| Compound | Symmetry | System | Theory | Remark | V/N [Å³/atom] | lab value |
|---|---|---|---|---|---|---|
| W2SeS2Te | P1 | - | SevenNet-0+D3(BJ) (machine-learned potential) | - | 20 | - |
| Co2SiZn2 | #164 | - | MACE-MPA-0 (machine-learned potential) | - | 13 | - |
| ordered PbSi0.5Ge1.5 | #44 | - | SevenNet-l3i5 (machine-learned potential) | - | 29 | - |
| rock-salt InP | Fm-3m | - | HSE | - | 21 | InP (F-43m): volume 25.03 Å³/atom (diffraction) |
| Nb2Si | #140 | - | r2SCAN-L | - | 16 | - |
| AuKSe | #63 | - | DFT-LDA | - | 27 | volume 29.27 Å³/atom (diffraction) |
| CN2O2Y2 | #164 | (0001)-plane biaxial strain: +3% | GGA-PBEsol | - | 14 | - |
| AgCo4CuNi6 | #139 | - | EAM (force field) | - | 12 | - |
| NbPdSi | P63/mmc | - | mBEEF | - | 15 | - |
| GaCl (gallium monochloride) | #63 | - | HSE06+D3(BJ) | doubtful: it relaxed to a cell whose proportions differ from the given one's by over 8% | 25 | - |
| GaIn2SeTe2 | #164 | (11-20)-plane biaxial strain: -1.5% | HSE | - | 27 | - |
| NbNiSi | #189 | - | r²SCAN | - | 13 | - |